Simulation summary

* Mn2TiO6 (Cm): r2SCAN+U (remark: the magnetic order is undecided) maximum on-site magnetic moment 2.64 μB, saturation magnetization 0.51 T, energy of the lowest non-ferromagnetic order relative to the ferromagnetic state -8 meV per magnetic atom
* Tb4YN3 (P63/mmc): r²SCAN (remark: 4f moments left out) maximum on-site magnetic moment 0.33 μB, saturation magnetization 0.00 T, unsigned degree of spin polarisation at EF 0.00 %, energy of the lowest non-ferromagnetic order relative to the ferromagnetic state -9 meV per magnetic atom
* CuNb2O6 (P21/c): r2SCAN+U maximum on-site magnetic moment 0.74 μB, saturation magnetization 0.00 T, energy of the lowest non-ferromagnetic order relative to the ferromagnetic state -1 meV per magnetic atom
* ThCoSi (P63/mmc): r²SCAN maximum on-site magnetic moment 0.80 μB, saturation magnetization 0.13 T, unsigned degree of spin polarisation at EF 31 %, energy of the lowest non-ferromagnetic order relative to the ferromagnetic state 5 meV per magnetic atom
* Ti2VN3 (P-3m1): r²SCAN maximum on-site magnetic moment 1.35 μB, saturation magnetization 0.00 T, unsigned degree of spin polarisation at EF 0.00 %, energy of the lowest non-ferromagnetic order relative to the ferromagnetic state -186 meV per magnetic atom
* Zr3B3N (R3m): r²SCAN (remark: the magnetic order is undecided) maximum on-site magnetic moment 0.05 μB, saturation magnetization 0.02 T, unsigned degree of spin polarisation at EF 67 %
* Fe5RhO9 (P3c1): r²SCAN maximum on-site magnetic moment 3.74 μB, saturation magnetization 0.00 T, energy of the lowest non-ferromagnetic order relative to the ferromagnetic state -291 meV per magnetic atom
* Li2Ni19Si6O32 (C2/m): r²SCAN (remark: the magnetic order is undecided) maximum on-site magnetic moment 1.67 μB, saturation magnetization 0.13 T, energy of the lowest non-ferromagnetic order relative to the ferromagnetic state -84 meV per magnetic atom
* Gd2ZrO5 (Cmcm): r²SCAN maximum on-site magnetic moment 6.83 μB, saturation magnetization 0.00 T, energy of the lowest non-ferromagnetic order relative to the ferromagnetic state -4 meV per magnetic atom
* Ba2Fe4OS5 (Pmc21): r²SCAN maximum on-site magnetic moment 3.10 μB, saturation magnetization 0.00 T, energy of the lowest non-ferromagnetic order relative to the ferromagnetic state -181.5 meV per magnetic atom
* Rb4Ag3O2 (P321): r2SCAN+rVV10 (remark: the magnetic order is undecided) maximum on-site magnetic moment 0.20 μB, saturation magnetization 0.00 T, unsigned degree of spin polarisation at EF 0.00 %, energy of the lowest non-ferromagnetic order relative to the ferromagnetic state -3 meV per magnetic atom
* ZnZrTe (P4/nmm): r2SCAN+rVV10 maximum on-site magnetic moment 0.17 μB, saturation magnetization 0.07 T, unsigned degree of spin polarisation at EF 13 %
* CuZnVO4 (Imma): r2SCAN+U (remark: the magnetic order is undecided) maximum on-site magnetic moment 0.80 μB, saturation magnetization 0.00 T, energy of the lowest non-ferromagnetic order relative to the ferromagnetic state -15 meV per magnetic atom
* perovskite HgMnO3: r²SCAN maximum on-site magnetic moment 2.49 μB, saturation magnetization 0.00 T, energy of the lowest non-ferromagnetic order relative to the ferromagnetic state -16 meV per magnetic atom
* CoAs (Pnma): r²SCAN maximum on-site magnetic moment 0.38 μB, saturation magnetization 0.15 T, unsigned degree of spin polarisation at EF 48 %, energy of the lowest non-ferromagnetic order relative to the ferromagnetic state 11 meV per magnetic atom
* BaMnAsF (P4/nmm): r²SCAN maximum on-site magnetic moment 4.02 μB, saturation magnetization 0.00 T, energy of the lowest non-ferromagnetic order relative to the ferromagnetic state -422 meV per magnetic atom; vs observed: ordered moment = 3.65 μB (tetragonal ZrCuSiAs-type, for Mn, 4 K, neutron powder diffraction)
* MnFeNi6 (P4/mmm): r²SCAN maximum on-site magnetic moment 3.51 μB, saturation magnetization 1.40 T, unsigned degree of spin polarisation at EF 66 %, energy of the lowest non-ferromagnetic order relative to the ferromagnetic state 18 meV per magnetic atom
* Ni2Cu3 (C2/m): r²SCAN maximum on-site magnetic moment 0.41 μB, saturation magnetization 0.00 T, unsigned degree of spin polarisation at EF 0.00 %, energy of the lowest non-ferromagnetic order relative to the ferromagnetic state -5 meV per magnetic atom
* ScTiCoZn (F-43m): r²SCAN maximum on-site magnetic moment 1.65 μB, saturation magnetization 0.04 T, unsigned degree of spin polarisation at EF 13 %
* Ba5Bi3 (P63/mcm): r2SCAN+rVV10 (remark: the magnetic order is undecided) maximum on-site magnetic moment 0.06 μB, saturation magnetization 0.03 T
* Co4Cr2O9 (P-3c1): r²SCAN maximum on-site magnetic moment 2.28 μB, saturation magnetization 0.00 T, energy of the lowest non-ferromagnetic order relative to the ferromagnetic state -25 meV per magnetic atom
* ReFeB (Pnma): r²SCAN maximum on-site magnetic moment 2.35 μB, saturation magnetization 0.00 T, unsigned degree of spin polarisation at EF 0.00 %, energy of the lowest non-ferromagnetic order relative to the ferromagnetic state -12 meV per magnetic atom
* V5O6 (P-1): r2SCAN+U maximum on-site magnetic moment 1.99 μB, saturation magnetization 0.00 T, energy of the lowest non-ferromagnetic order relative to the ferromagnetic state -200 meV per magnetic atom
* Na6Fe3(PO4)4 (P-1): r2SCAN+U maximum on-site magnetic moment 3.52 μB, energy of the lowest non-ferromagnetic order relative to the ferromagnetic state -3 meV per magnetic atom